First-principles data

rev-vdW-DF2 run on Ca₂SOCl₂ (C2) finished: atomic volume = 22.5 A^3/atom
PET-OMat-S (machine-learned potential) run on SrMgAgAl2 (Imm2) finished: atomic volume = 23.7 A^3/atom
r2SCAN run on Sr2Ca6Si3Ge (Pm) finished: atomic volume = 29.1 A^3/atom
r2SCAN run on Mn₆Fe₆Co₂Ni (Cm) finished: atomic volume = 10.2 A^3/atom
PET-OMat-S (machine-learned potential) run on Mn₂B (dimanganese boride) (I4/mcm) finished: atomic volume = 8.8 A^3/atom [experimental value: volume 9.29 Å³/atom (diffraction)]
r2SCAN run on CsK2At3 (P-3m1) finished: atomic volume = 52.7 A^3/atom
r2SCAN+rVV10 run on Mg2AgInSe4 (Cm) finished: atomic volume = 26.7 A^3/atom
PBEsol run on RuZnCd₅ (Immm) finished: atomic volume = 19.2 A^3/atom